We ran AM05 on hexagonal PdRh$_3$ (space group P$\bar{6}$m2) and found that its E$_f$ is 0.08 eV atom⁻¹.

We ran WC on tetragonal Sr$_4$SnTe$_5$ (space group I4/mmm) (+0.75% uniaxial deformation along [001]) and found that its volume is 35.6 Å³/atom.

In experiments on MgAl2O4 (Fd-3m), the static permittivity is 8.4 (spinel, single crystal, 100 Hz to 100 kHz). When MgAl$_2$O$_4$ spinel (space group Fd$\bar{3}$m) is calculated with PBEsol, the static ε$_r$ is 8.2.

When Al2GaBAs4 (space group Pmm2) is calculated with r²SCAN, the harmonic average of the effective mass of holes over crystal directions is 0.207 m₀ and the highest Γ-point phonon frequency of the simulation cell is 583.2 cm-1.

We ran EAM (force field) on tetragonal ZrPd$_2$Au (space group I4/mmm) (5 GPa) and found that its softest optical mode frequency at q = 0 (negative if unstable) is 99.61 cm-1.

We ran MACE-MPA-0 (machine-learned potential) on tetragonal NbGe$_2$ (space group I4/mmm) (remark: without LO-TO splitting) and found that its top zone-centre optical mode is 207 cm-1.

When tetragonal Ta$_5$Pd$_2$ (space group I4/mmm) is calculated with LDA, the density of electronic states g(E) within roughly 0.2 eV on either side of the Fermi level is 0.841 states/eV per atom.

We ran HSE06 on cubic SrAg$_4$In (space group F$\bar{4}$3m) and found that its computed band gap is 0.00 eV.

When monoclinic Hg$_2$MgZn$_3$S$_6$ (space group Cm) is calculated with r²SCAN+D3(BJ), the computed E$_g$ (direct) is 1.302 eV.

We ran PBEsol on tetragonal AuAlSe$_2$ (space group I$\bar{4}$2d) and found that its E$_f$ is -0.43 eV atom⁻¹.

In experiments on Li2O (Fm-3m), the volume is 8.23 Å³/atom (diffraction). We ran PBEsol on antifluorite Li$_2$O and found that its volume is 8.0 Å³/atom.

We ran PBEsol on cubic CrMn$_2$Ni (space group Fm$\bar{3}$m) (+3.6% equibiaxial strain in (001)) (remark: doubtful) and found that its computed band gap is 0.00 eV.

We ran PBEsol on tetragonal CaPd$_2$Zn$_2$ (space group I4/mmm) and found that its volume is 18.3 Å³/atom.

When MgScIrPt (space group P4mm) is calculated with PBEsol, the bulk elastic modulus is 155 GPa.

When SiC2O4 (space group C2/c) is calculated with HLE17 (remark: doubtful), the m$_e$* is 5.10 m₀.

When rhombohedral Na$_2$TaBiO$_6$ (space group R3) (+0.8% equibiaxial strain in (10$\bar{1}$0)) is calculated with LDA, the computed band gap is 1.28 eV.

We ran r²SCAN-L on monoclinic Cu$_2$ZnSnSeTe$_3$ (space group Cm) (+3% equibiaxial strain in (001)) and found that its density of electronic states g(E) within roughly 0.2 eV on either side of the Fermi level is 0.075 states/eV per atom.

Measurements on unstrained AgInO2 (R-3m) find a volume of 14.63 Å³/atom (diffraction). When 3R-AgInO$_2$ (-2.4% uniaxial deformation along [1$\bar{1}$00]) is calculated with r²SCAN, the volume is 14.6 Å³/atom.

We ran PBEsol on YGe2 (space group P21/m) and found that its volume is 20.7 Å³/atom.

When orthorhombic CBrN (space group Pmmn) (2 GPa) is calculated with HSE06+D3, the computed E$_g$ (direct) is 6.349 eV.

We ran PBEsol on AgInSn2 (space group P4/mmm) (+4.5% shear strain between [100] and [001]) (remark: without LO-TO splitting) and found that its top zone-centre optical mode is 116 cm-1.

When trigonal Mg$_2$SeTe (space group P3m1) (4.5 GPa) is calculated with HSE06, the volume is 27.3 Å³/atom.

We ran SCAN on ZnB2O4 (space group C2/c) and found that its computed band gap is 5.07 eV.

We ran PBE0 on tetragonal ScGaAlN$_3$ (space group I4mm) (-0.8% uniaxial deformation along [001]) and found that its computed E$_g$ (direct) is 2.738 eV.

We ran r²SCAN+D3(BJ)-ATM on tetragonal Ca$_3$AgIn$_2$ (space group P4/mmm) and found that its volume is 26.7 Å³/atom.

When orthorhombic MgZn$_2$S$_3$ (space group Cmc2$_1$) is calculated with PBEsol (remark: without LO-TO splitting), the top zone-centre optical mode is 379 cm-1.

We ran LDA on RbLiCdSeS (space group C2221) (remark: doubtful: it includes the strain energy of another functional's geometry) and found that its E$_{mix}$ (ref. RbLiCdS$_2$ and RbLiCdSe$_2$, both I$\bar{4}$m2) is 3.259 meV/atom.

When GaAl7N4As4 (space group R3m) (on the lattice of GaAl7N4P4) is calculated with HSE12s+SOC, the computed band gap is 0.00 eV.

Measurements on MgTe (F-43m) find a band gap of 3.5 eV (quoted in the Experimental column of Table 1). When zincblende MgTe is calculated with HSE06, the computed E$_g$ (direct) is 3.264 eV.

We ran r²SCAN on orthorhombic VAl$_2$ (space group Cmmm) (in the TiAl$_2$ lattice) and found that its mean nearest-neighbour distance is 2.692 Å and its mean bond length between the V site and its 12 nearest neighbours is 2.825 Å.

We ran r²SCAN+D4 on Sr2AgAuO4 (space group C2/m) (remark: doubtful) and found that its average electronic part of the relative permittivity is 8.274 and its zero-frequency electronic refractive index (directional average) is 2.877.

We ran r²SCAN on trigonal Ti$_2$S (space group P$\bar{3}$m1) and found that its density of electronic states g(E) within roughly 0.2 eV on either side of the Fermi level is 0.416 states/eV per atom, its average Fermi velocity is 2.494 10⁵ m/s, its Voigt–Reuss–Hill shear modulus is 59.87 GPa, its VRH-averaged elastic modulus E is 156.1 GPa, its elastic stiffness constant C$_{11}$ is 205.0 GPa and its elastic stiffness constant C$_{12}$ is 82.65 GPa.